First-principles data

(010)-oriented InGa4AlN6 surface (Cm), d_slab = 14.7 Å by PBE → CBM depth below vacuum 4.42 eV
(010)-oriented ordered Mg0.5Zn0.5O surface (Pmmn), d_slab = 6.4 Å by HSE06@PBE → CBM depth below vacuum 2.63 eV
SnSb2Te4 (R-3m), sheet, 1 layer by HSE06 → CBM depth below vacuum 4.20 eV
rhombohedral molybdenum disulphide, two-dimensional structure, 2L by PBE+D3(BJ) (remark: doubtful) → CBM depth below vacuum 4.11 eV [experiment: MoS2 (P63/mmc): electron affinity 4 eV]
(0001)-oriented β-germanium nitride surface (P6_3/m), d_slab = 4.6 Å by PBEsol → CBM depth below vacuum 5.75 eV
LuTlAsCl (R3m), two-dimensional structure, 2L by HSE06@PBE (remark: doubtful) → CBM depth below vacuum 3.54 eV
ordered GeS0.5Se0.25Te0.25 (Pm), two-dimensional structure, 2L by rev-vdW-DF2 (remark: doubtful) → CBM depth below vacuum 3.89 eV
GeAsSe, two-dimensional structure by PBEsol → CBM depth below vacuum 3.79 eV
chromium sulfide bromide (Pmmn), two-dimensional structure, 2L by rev-vdW-DF2 → CBM depth below vacuum 5.54 eV
(10-10)-oriented wurtzite cadmium telluride surface, d_slab = 15.9 Å by PBEsol → CBM depth below vacuum 4.15 eV [experiment: CdTe (F-43m): electron affinity 4.28 eV]
AgP2 (P21/c), (001) surface, 18.1 Å film by HSE06@PBE → CBM depth below vacuum 4.88 eV
gallium(III) selenide, (010)-cut slab, thickness ≈ 12 Å, S substituted for the outermost Se by PBE → CBM depth below vacuum 4.23 eV
cadmium selenide, (110)-cut slab, thickness ≈ 9 Å by HSE06@PBE → CBM depth below vacuum 4.24 eV
(11-20)-oriented MgScGaO4 surface (R3m), d_slab = 6.6 Å by revTPSS → CBM depth below vacuum 2.43 eV
(11-20)-oriented CdSiNSb surface (P3m1), d_slab = 7.8 Å by PBEsol → CBM depth below vacuum 3.88 eV
InAl2As3 (Imm2), (010) surface, 12.4 Å film by PBE → CBM depth below vacuum 4.22 eV